First-principles data

## WC-type tantalum carbide (P-6m2)
DFT (PBEsol) results
density of states N(E) averaged over approximately EF ± 0.2 eV: 0.809 states/eV per atom
mean Fermi velocity ⟨vF⟩: 3.757 10⁵ m/s
isotropic shear modulus μ (Hill approximation): 145.8 GPa
isotropic Young's modulus in the Voigt–Reuss–Hill (VRH) scheme: 378.3 GPa
elastic stiffness constant C11: 535.6 GPa
elastic stiffness constant C12: 184.1 GPa
measured: TaC (B1, Fm-3m): shear modulus = 220 GPa (300 K); TaC (Fm-3m): Young's modulus = 560 GPa

## fcc vanadium dihydride, -0.5% biaxial strain in the (001) plane
PET-OMat-S (machine-learned potential) results
volume per atom: 6.2 Å^3/atom
measured: unstrained VH2 (Fm-3m): volume = 6.49 Å³/atom (diffraction)

## NiAs-type titanium arsenide
DFT (PBEsol) results
formation enthalpy: -0.97 eV per atom

## fcc calcium
DFT (r2SCAN) results
volume per atom: 43.1 Å^3/atom
measured: volume = 43.34 Å³/atom (diffraction)

## ordered Ta0.5Nb0.5 (P4/nmm)
DFT (PBEsol) results
elastic Debye temperature θD: 258.9 K
measured: Ta0.5Nb0.5 (alloy, Im-3m): Debye temperature = 261 K

## antifluorite magnesium silicide
DFT (r2SCAN) results
remark: without LO-TO splitting
highest optical phonon frequency at Γ: 286 cm^-1
measured: highest zone-centre phonon = 266.9 cm⁻¹ (300 K, infrared-active TO mode)

## cubic diamond (carbon)
DFT (PBEsol) results
bulk modulus: 450 GPa
measured: bulk modulus = 443 GPa (diamond, 298 K)

## zinc silicon nitride (ZnSiN2) (P3m1), -2% biaxial strain in the (0001) plane
DFT (PBEsol) results
volume per atom: 10.1 Å^3/atom